PBE predicts that Tb2Mn3Ge5 (Ibam) has a heat of formation of -0.43 eV/atom.

MACE-MPA-0 (machine-learned potential) gives SnC7 (P-43m, cubic) a heat of formation of 1.31 eV/atom.

PBE predicts that Zr3GeO8 (Cmmm, orthorhombic) has a volume of 12.2 Å³/atom. In the lab, Zr3GeO8 (I-42m) shows a volume of 10.91 Å³/atom (diffraction).

HSE06@PBE gives ordered GaAs0.5P0.5 (Cm, monoclinic) (-1% uniaxial strain along [001]) a calculated energy band gap of 1.66 eV. Measurements on unstrained GaAs0.5P0.5 (alloy, F-43m) find a band gap of 2.0 eV (300 K).